Calculated properties

K2Ca(CO3)2 (R-3m) | HSE06 | ΔEf -2.08 eV per atom
palladium thiophosphate (P-3m1, no. 164) | optB88-vdW | atomic volume 23.4 Å3/atom [lab value: volume = 22.54 Å³/atom (diffraction)]
half-Heusler NiMnSb (F-43m, no. 216) | HSEsol | TD 340 K [lab value: Debye temperature = 312 K (bulk value, inelastic neutron scattering)]
chromium gallium carbide (P63/mmc, no. 194) | RPBE | rigidity modulus μ of the isotropic aggregate 106 GPa | orientation-averaged Young's modulus 258 GPa | ν (polycrystalline) 0.212 | elastic modulus C11 284 GPa | elastic modulus C12 66.3 GPa | elastic modulus C13 89.1 GPa
TlCr5Se8 (C2/m) | LDA | atomic volume 18.4 Å3/atom [lab value: volume = 20.76 Å³/atom (diffraction)]
manganese bismuth telluride (R-3m, no. 166) | B3LYP (remark: it relaxed far from the starting structure) | atomic volume 44.4 Å3/atom [lab value: volume = 31.69 Å³/atom (diffraction)]
corundum-type Ta2Mg4O9 | SCAN | atomic volume 10.6 Å3/atom [lab value: volume = 10.82 Å³/atom (diffraction)]
CoP2 (P21/c) | PBEsol | computed direct band gap 0.52 eV [lab value: band gap = 0.34 eV (powder, temperature dependence of resistivity)]
La3S4 (I-43d) | r2SCAN0 | ΔEf -2.57 eV per atom [lab value: formation enthalpy = -401 kcal/mol (298 K)]
LaB6 (Pm-3m) | SCAN | rigidity modulus μ of the isotropic aggregate 138 GPa | orientation-averaged Young's modulus 330 GPa | ν (polycrystalline) 0.198 | elastic modulus C11 497 GPa | elastic modulus C12 24.8 GPa | elastic modulus C13 24.8 GPa [lab value: Young's modulus = 402 GPa, Poisson's ratio = 0.2, C11 = 474 GPa (single crystal, 200 K, ultrasonic), C12 = 18.2 GPa (single crystal, 300 K, sound velocity)]
cubic cesium silver bismuth chloride | r2SCANh | ΔEf -1.60 eV per atom
Ag2Lu (I4/mmm, no. 139) | HSE06 | lattice parameter along the a axis 3.656 Å | unit cell dimension c 9.253 Å [lab value: a = 3.628, c = 9.113 Å (MoSi2 type)]
lithium hydride (Fm-3m, no. 225) | revPBE | bulk modulus K 34 GPa [lab value: bulk modulus = 33.6 GPa (polycrystal, 298 K, isothermal, 7Li isotope, Murnaghan fit, static compression)]
Tl3AsS4 fangite | HSE06+D3 | ΔEf -0.33 eV per atom
cubic zirconium nitride, based on the r2SCAN crystal structure | RPA (remark: from hcp Zr) | ΔEf -1.85 eV per atom [lab value: formation enthalpy = -365.3 kJ/mol (298 K, NIST-JANAF thermochemical tables)]
delafossite cuprous ferrite | revPBE | ΔEf -0.82 eV per atom [lab value: formation enthalpy = -127.3 kcal/mol, or -1.38 eV/atom (single crystal, 298 K)]
huntite-type YAB | HSE06+D3, Reuss's bound, as under hydrostatic pressure | bulk modulus K 204 GPa
Bi2Cs3I6Cl3 (P-3m1, no. 164), at the r2SCAN+rVV10 geometry | G0W0@r2SCAN | computed band gap 3.44 eV [lab value: band gap = 2.07 eV]
gallium antimonide, at the r2SCAN+rVV10 geometry | B3LYP | computed direct band gap 0.91 eV [lab value: band gap = 0.72 eV (sphalerite)]
TiP-type molybdenum monocarbide | PBE0 | bulk modulus K 364 GPa
monoclinic lanthanum dititanate, based on the r2SCAN crystal structure | PBEsol+DMFT at 600 K, paramagnetic | computed band gap 4.10 eV [lab value: band gap = 3.8 eV (monoclinic perovskite)]
LaV2Al20 (Fd-3m) | rev-vdW-DF2 | compressional wave velocity vp 7.07 km/s | S-wave velocity VS 4.21 km/s | TD 542 K [lab value: Debye temperature = 430 K (CeCr2Al20-type cubic, powder, calorimetric, heat capacity)]
ScAu2 (I4/mmm) | AM05 | lattice parameter along the a axis 3.504 Å | unit cell dimension c 8.697 Å [lab value: a = 3.508, c = 8.725 Å (MoSi2 type)]
kagome iron germanide | MACE-MPA-0 (a learned potential that was trained on PBE), at its own relaxed structure and not DFT's | ΔEf -0.13 eV per atom